Computed values

PBE gives 6H-silicon carbide (P63mc) a lattice constant a of 3.095 Å, a lattice constant c of 15.19 Å, a density of 3.172 g/cm³, a mean distance to the nearest neighbour of 1.895 Å, a shortest distance from Si to its first shell of neighbours of 1.894 Å and a longest distance from Si to its first shell of neighbours of 1.904 Å. When it is measured, a = 3.073, c = 15.118 Å (hexagonal) and the density is 3.2 g/cm³ (α (6H)).
PET-MAD-S 1.6 (machine-learned potential) predicts that alpha-cristobalite silicon dioxide (P41212) has an elastic constant C44 of 71.47 GPa. Measurements on it find a C44 of 67.2 GPa (Brillouin scattering).
PBE predicts that Mo3Al (Fm-3m) (on the lattice of Cu3Al) has a density of states within about 0.2 eV of the Fermi level of 0.631 states/eV per atom and a mean Fermi velocity of 5.444 10⁵ m/s.
optB88-vdW predicts that SrMg2 (Cmcm) (remark: doubtful: it includes the strain energy of another functional's geometry) has an energy of formation of -0.05 eV per atom. Experiment gives SrMg2 (Laves phase, P63/mmc) a formation enthalpy of -21.3 kJ/mol.
PBEsol predicts that Sn2Pb4P2O13 (Imm2) has a density of 8.532 g/cm³, a mean distance to the nearest neighbour of 1.917 Å, a lattice constant a of 7.184 Å, a lattice constant b of 7.201 Å, a lattice constant c of 10.05 Å and a mean distance from the P site to its 6 nearest neighbours of 1.771 Å.
LDA predicts that NiPtGeSi (Pm) (remark: doubtful: it includes the strain energy of another functional's geometry) has an energy of formation of -0.52 eV per atom.
MACE-MPA-0 (machine-learned potential) gives SnTiSrBaO6 (P42/mmc) a highest zone-centre vibration of the computed cell of 742.5 cm⁻¹.
WC gives NbMn2 intermetallic (P63/mmc) a density of states within about 0.4 eV of the Fermi level of 1.448 states/eV per atom.
LDA gives ZrSnTe (P4/nmm) a bulk modulus of 98 GPa.
MS2 predicts that GaIn2As3 (gallium indium arsenide) (Cmcm) (at 6 GPa) has a density of states within about 0.4 eV of the Fermi level of 0.447 states/eV per atom.
revPBE gives cubic LaTiO3 (Pm-3m) a calculated band gap of 0.00 eV. In the lab, LaTiO3 (orthorhombic perovskite, Pbnm, Pnma) shows a band gap of 0.2 eV.
PBEsol gives Sr2FeCoO6 (strontium iron cobalt oxide) (Fm-3m) a net moment of 0.58 μB per atom. Experimentally, SrFe0.5Co0.5O3 (alloy, Pm-3m) has a saturation moment per atom of 0.604 μB.